DFT results

compound	space group	case	experiment	method	remark	result
trigonal Si6CGe5	#156	vanadium substituting for Si (site 6 of 6), 1 in 18	-	PBEsol	-	a-axis lattice constant 3.778 Å; cell parameter along the c axis 18.85 Å; mean dopant-site bond length (CN = 4) 2.400 Å; relative change in volume per atom 0.293 %
trigonal Ge5SiC2	#156	As substituting for Ge (As_Ge) (next to 3 Ge and 1 Si), 1 in 20	-	LDA	-	average DOS within approximately ±0.4 eV of the Fermi level 0.166 states/eV per atom
InGaSe2	P3m1	sheet, 3 layers	-	r²SCAN+D4	doubtful	electron affinity (EA) 4.81 eV
InAl5	C2/m	(010) surface, 18.2 Å film	-	PBE	-	avg. NN distance rNN 2.867 Å; slab thickness between the outermost nuclei 16.13 Å; separation of the closest pair of atoms 2.840 Å
Pb2SnSSe2	P3m1	-	-	PET-MAD-S 1.6 (machine-learned potential)	doubtful: the cell is unstable against strain in DFT	compression modulus 50 GPa
Mg2SrCO	-	(11-20) slab, about 8 Å thick (on the ordered crystal's own axes), with Pb for the outermost Sr	-	HSE06	-	electron affinity (EA) 3.14 eV
alpha-quartz SiO2	P3121	(0001) surface, 5.5 Å film	SiO2 (amorphous): ionisation energy = 9.4 eV	PBE	-	ionization energy 8.28 eV
cubic TiHf3N4	#221	-	-	SevenNet-l3i5 (machine-learned potential)	-	average volume per atom 11.2 Å³ per atom
tetragonal Al4CuPt (101) surface	#123	6.7 Å film	-	PBE	-	work function φ 4.13 eV
rhombohedral Pb5SSe2Te2 (010) surface	#160	4.4 Å film	-	PBEsol	-	electron affinity (EA) 3.40 eV
tetragonal SnGeTe2	#123	-	-	AM05	doubtful: it includes the strain energy of another functional's geometry	formation enthalpy -0.15 eV/atom
orthorhombic CoTiSi (001) surface	#62	13.8 Å film	-	PBE	-	E_surf 2.70 J/m2
WC-type vanadium mononitride	-	-	VN (Fm-3m): volume = 8.77 Å³/atom (diffraction)	PBE	-	average volume per atom 8.7 Å³ per atom
rhombohedral AlBP2	#160	neutral Al vacancy defect (Vac_Al), 28-atom cell	-	PBEsol	-	average displacement of first-nearest-neighbor atoms away from the defect site -0.324 Å; maximum host-atom displacement 0.453 Å
monoclinic TiHfMgO5 (100) surface	#12	10.0 Å film	-	PBEsol	-	calculated minimum direct band gap 2.648 eV
trigonal WTaS3Se	#156	Sb substituting for Ta (Sb_Ta), 1 in 4	-	PBE	doubtful: it includes the strain energy of another functional's geometry	substitution energy E_sub 4.83 eV
orthorhombic In3SbBi2	#25	neutral In vacancy defect (Vac_In) (site 3 of 4), 24-atom cell, from the pure elements	-	PBEsol	-	defect formation energy 0.87 eV
GaTe	R3m	sheet, 3 layers	-	PBE+D3(BJ)	-	cleaving energy 0.33 J/m2
rhombohedral SnSb2Se2Te2	#160	two-dimensional crystal, 1 layer	-	LDA	doubtful	ionization energy 5.27 eV
NiCoSi2	-	(010) slab, about 12 Å thick (on the ordered crystal's own axes), with Ir for the outermost Co	-	PW91	-	work function φ 4.15 eV
rhombohedral NbTaLi2O6	#146	neutral Ta vacancy defect (Vac_Ta), 40-atom cell	-	PBE	-	total spin magnetic moment of the cell 5 μ_B; largest single-site spin moment (m_max) 0.833 μ_B
monoclinic IrTiSi2 (010) surface	#11	4.0 Å film	-	PBEsol	-	average DOS within approximately ±0.2 eV of the Fermi level 0.562 states/eV per atom
orthorhombic Sn2Zr	#70	-	-	LDA	-	average DOS within approximately ±0.2 eV of the Fermi level 0.380 states/eV per atom
beta-tungsten diphosphide (100) surface	-	9.5 Å film	-	PBEsol	-	work function φ 4.85 eV
TiHfS6	-	two-dimensional crystal	-	r2SCAN	-	highest Gamma-point phonon wavenumber of the calculated cell 578.8 cm-1; mixing enthalpy ΔH_mix with respect to HfS3 and TiS3 in the same 2D structure 9.940 meV atom⁻¹
damiaoite (In2Pt)	-	Mg substituting for In (Mg_In), 12.5% Mg	-	PBEsol	doubtful: the k-mesh, or the interpolation on it, may be too coarse	average DOS within approximately ±0.4 eV of the Fermi level 0.354 states/eV per atom
rhombohedral Al5Ni2	#166	-	-	EAM (force field)	-	lowest zone-center optical phonon frequency (negative if imaginary) 66.56 cm-1
SnGe2SiO8	Pm	-	-	PBEsol	-	conduction-band effective mass 0.25 m₀
NaInF4	R-3m	-	-	HSE06@PBE	-	calculated band gap 6.05 eV
orthorhombic Al2Ba3Si2 (010) surface	#71	7.7 Å film	-	vdW-DF-cx	-	average DOS within approximately ±0.2 eV of the Fermi level 0.594 states/eV per atom
tetragonal TaAsO5	#129	neutral O vacancy defect (Vac_O) (next to 2 Ta), 28-atom cell, from the pure elements	-	MACE-MPA-0 (machine-learned potential)	-	defect formation energy 4.49 eV
Cu	Fm-3m	(111) surface, 4.1 Å film	Cu (Fm-3m): mean surface energy = 1.72 J/m² (solid at melting point)	RPBE	-	E_surf 1.47 J/m2